When Ag2SnCl6 (space group R-3) is calculated with rev-vdW-DF2, the average volume per atom is 24.2 Å3/atom.
When B₆NP₅ (space group Pmm2, #25) is calculated with r2SCAN, the average volume per atom is 10.7 Å3/atom.
We ran MACE-MPA-0 (machine-learned potential) on CsCrS2O8 (space group P-3) and found that its average volume per atom is 15.7 Å3/atom.
We ran r2SCAN+D3(BJ) on Mo₃S₂Te₄ (space group P3m1, #156) and found that its average volume per atom is 23.3 Å3/atom.
When PtS₄Zr (space group P2/m, #10) ((100) plane strained biaxially by -1%) is calculated with r2SCAN+D3(BJ), the average volume per atom is 20.3 Å3/atom.
When W3VS7Te (space group P3m1) (spins ferromagnetic) is calculated with rev-vdW-DF2, the average volume per atom is 18.6 Å3/atom.
We ran HSE12s on SSnSr₃ (space group Pm3̄m, #221) and found that its average volume per atom is 35.9 Å3/atom.
When Cu₄In₃Ni₄Pd (space group P3m1, #156) is calculated with PET-OMat-S (machine-learned potential), the average volume per atom is 14.0 Å3/atom.
We ran optB88-vdW on Hf3S4Te2 (space group C2/m) and found that its average volume per atom is 26.5 Å3/atom.
When GeNdPt₂Si (space group I4mm, #107) is calculated with PET-OMat-S (machine-learned potential), the average volume per atom is 18.7 Å3/atom.
We ran HSE06 on Cu₈Ga (space group I4/mmm, #139) and found that its average volume per atom is 12.3 Å3/atom.
We ran PBEsol on Co₃Ru₇ (space group C2/m, #12) and found that its average volume per atom is 12.4 Å3/atom.
We ran HSE06 on Heusler Co₂FeGa and found that its average volume per atom is 12.0 Å3/atom. Experiment gives Co2FeGa (Fm-3m) a volume of 11.80 Å³/atom (diffraction).
We ran r2SCAN on HfMn₂Ru₂Ti₂Zr (space group P4̄m2, #115) (remark: doubtful) and found that its average volume per atom is 15.4 Å3/atom.
We ran PET-OMat-S (machine-learned potential) on AsAuSr (space group P6̄m2, #187) ((0001) plane strained biaxially by +2.4%) and found that its average volume per atom is 26.3 Å3/atom.
We ran PBEsol on CMo₂N₃Ta₂ (space group P3m1, #156) (-0.5% strain applied along the [0001] axis) and found that its average volume per atom is 10.3 Å3/atom.
When AgMgY₂ (space group P2₁/m, #11) is calculated with r2SCAN, the average volume per atom is 26.1 Å3/atom.
When AgInSr₆ (space group I4/mmm, #139) (+0.75% strain applied along the [110] axis) is calculated with PBEsol, the average volume per atom is 41.2 Å3/atom.
When Sc2Zn5In (space group Amm2) is calculated with MACE-MPA-0 (machine-learned potential), the average volume per atom is 17.6 Å3/atom.
When SrAl2P2 (space group P63/mmc) is calculated with MACE-MPA-0 (machine-learned potential), the average volume per atom is 22.8 Å3/atom.
We ran PET-OMat-S (machine-learned potential) on PtSnU (space group P6̄2m, #189) (+1% strain applied along the [11̄00] axis) and found that its average volume per atom is 22.3 Å3/atom. When unstrained PtSnU (F-43m) is measured, the volume is 24.14 Å³/atom (diffraction).
When C₁₀H₆Cl₂N₂O₄ (space group P1̄, #2) is calculated with r2SCAN+D3(BJ), the average volume per atom is 11.5 Å3/atom. In the lab, it shows a volume of 12.31 Å³/atom (275 K, diffraction).
When Al₂N₂TaTi₃ (space group P3̄m1, #164) is calculated with PBEsol, the average volume per atom is 13.1 Å3/atom.
We ran PBEsol on AsIn₃S₃ (space group Cm, #8) ((010) plane strained biaxially by -0.75%) and found that its average volume per atom is 27.0 Å3/atom.